Computed values

Compound, Symmetry, Case, observed, Theory, Remark, Result
lead titanium telluride (PbTiTe3), "R3m, #160", "2D sheet, 1 monolayer", -, DFT-PBE, doubtful: it includes the strain energy of another functional's geometry, formation energy from the elements -0.56 eV per atom
Th2S3-type Ti2O3, Pnma, -, Ti2O3 (R-3c): volume 10.53 Å³/atom (diffraction), MACE-MPA-0 (machine-learned potential), -, mean atomic volume 9.1 A^3/atom
ordered In0.5Al0.5N, "P3m1, #156", "(11-20) face, slab thickness = 6.7 Å", -, DFT-HSE06, -, conduction band minimum below the vacuum level 3.96 eV
CoZnSiO4, "Imma, #74", "neutral point defect Co_Si, 28-atom cell, chemical potentials of the pure elements", -, DFT-PBEsol, -, E_form 4.24 eV
rhombohedral bismuth(III) iodide, "R-3, #148", "2D sheet, 4 layers thick", -, DFT (LDA), -, conduction band minimum below the vacuum level 4.29 eV
intermetallic NiFe, "R-3m, #166", "(11-20) face, slab thickness = 4.9 Å", -, DFT-PBEsol, -, surface energy per unit area 2.64 J m⁻²
thallium gallium ditelluride, "I4/mcm, #140", -, volume 30.48 Å³/atom (diffraction), PET-OMat-S (machine-learned potential), -, mean atomic volume 32.5 A^3/atom
WTaSe2Te2, P3m1, -, -, DFT-r2SCAN, -, "near-Fermi-level density of states (DOS, window half-width ≈ 0.4 eV) 0.401 states/eV per atom"
manganese zinc selenide (MnZn5Se6), "Pmm2, #25", "point defect Bi_Se (site 4 of 4), 1 of 12 replaced", -, optB88-vdW+U, -, net spin magnetic moment per cell 9 μB; maximum site-projected spin moment 4.398 μB
alpha-PbO2-type GeO2, Pbcn, "(100) surface, 4.3 Å film", -, DFT-PBE, -, conduction band minimum below the vacuum level 5.83 eV
W3Mo2Si10, Fmmm, "(001) surface, 11.4 Å film", -, MACE-MPA-0 (machine-learned potential), -, surface energy per unit area 1.96 J m⁻²
InN, F-43m, "(110) surface, 8.9 Å film", InN (P63mc): electron affinity 5.8 eV (approximate value), PBE+D4, -, conduction band minimum below the vacuum level 4.77 eV
palladium nickel silicide (PdNiSi2), "Pmn2_1, #31", "(010) face, slab thickness = 16.1 Å", -, DFT-PBEsol, -, "near-Fermi-level density of states (DOS, window half-width ≈ 0.2 eV) 0.399 states/eV per atom"
cesium sodium indium chloride, "Fm-3m, #225", "(110) face, slab thickness = 7.4 Å", -, HSE06@PBE, -, conduction band minimum below the vacuum level 3.25 eV
alpha-Ti, P63/mmc, "(0001) surface, 11.5 Å film", -, DFT-PBEsol, -, mean NN distance 2.745 Å; vertical distance between the film's topmost and bottommost nuclei 8.954 Å; separation of the closest pair of atoms 2.710 Å
Ru2Co4PtGe2Si2, P3m1, -, -, optB86b-vdW, -, magnetization M 0.03 μB/atom
ZrRuN2, R-3m, "(11-20) surface, 8.2 Å film", -, MACE-MPA-0 (machine-learned potential), -, surface energy per unit area 1.46 J m⁻²
Tl2InSbS4, "I-42m, #121", -, -, rSCAN, -, theoretical Eg 1.11 eV
zinc-blende indium monophosphide, -, "(110) face, slab thickness = 12.5 Å", "ionisation energy 5.69 eV ((110) face, photoelectric threshold)", DFT-PBEsol, -, ionization energy 5.19 eV
4H-Ag, P63/mmc, "(0001) surface, 7.3 Å film", -, DFT-PBE, -, mean NN distance 2.917 Å; vertical distance between the film's topmost and bottommost nuclei 4.787 Å; separation of the closest pair of atoms 2.917 Å
Cs4SnGeICl11, Cm, -, -, DFT-r2SCAN, -, formation energy from the elements -1.68 eV per atom
intermetallic Pt3Au2Cu, "C2/m, #12", "(100) face, slab thickness = 17.3 Å", -, BLYP, -, "near-Fermi-level density of states (DOS, window half-width ≈ 0.2 eV) 0.587 states/eV per atom"
NbMo2, Fmmm, "(100) surface, 4.8 Å film", -, DFT-PBE, -, WF 3.67 eV
ordered Cs0.25K0.75Cl, "Pm-3m, #221", -, -, DFT-PBE, -, maximum zone-centre phonon frequency ω_max of the modelled cell 158.8 cm-1; excess enthalpy over a mechanical mixture of Fm-3m KCl and Fm-3m CsCl 32.59 meV atom⁻¹; Hill-averaged shear modulus GH 7.89 GPa; Hill Young's modulus EH 20.12 GPa; Poisson's ratio (Voigt–Reuss–Hill average) 0.275; aggregate compressional wave velocity VP 3.361 km s⁻¹
indium copper oxide (InCu7O4), "C2/m, #12", "neutral point defect V_O (3-fold site), 24-atom cell, chemical potentials of the pure elements", -, DFT (LDA), doubtful: it includes the strain energy of another functional's geometry, E_form 3.15 eV
molybdenum rhenium sulfide (MoReS4), "Pmma, #51", -, -, vdW-DF2, -, "near-Fermi-level density of states (DOS, window half-width ≈ 0.4 eV) 0.512 states/eV per atom"
Mg2Si, Fm-3m, -, band gap 0.77 eV (extrapolated to 0 K), HSE06@PBE, -, theoretical Eg 0.62 eV
SrFePdGe2, I-4m2, "(100) surface, 8.5 Å film", -, DFT-PBEsol, -, "near-Fermi-level density of states (DOS, window half-width ≈ 0.2 eV) 0.661 states/eV per atom; spin polarisation of the electronic states near the Fermi level -17.58 %; maximum site-projected spin moment 2.127 μB"
CdZnCl4, -, sheet, -, DFT-r2SCAN, -, conduction band minimum below the vacuum level 3.59 eV
WNbSi4, -, "(001) film, about 12 Å thick, with Al for the outermost Si", -, WC, -, "near-Fermi-level density of states (DOS, window half-width ≈ 0.2 eV) 0.494 states/eV per atom"
ordered W0.5Mo0.5Si2, "Cmme, #67", "(110) face, slab thickness = 7.8 Å", -, DFT-PBE, -, WF 4.79 eV
Ni2GaBi, Pmn21, -, -, DFT-PBE, -, mean atomic volume 16.3 A^3/atom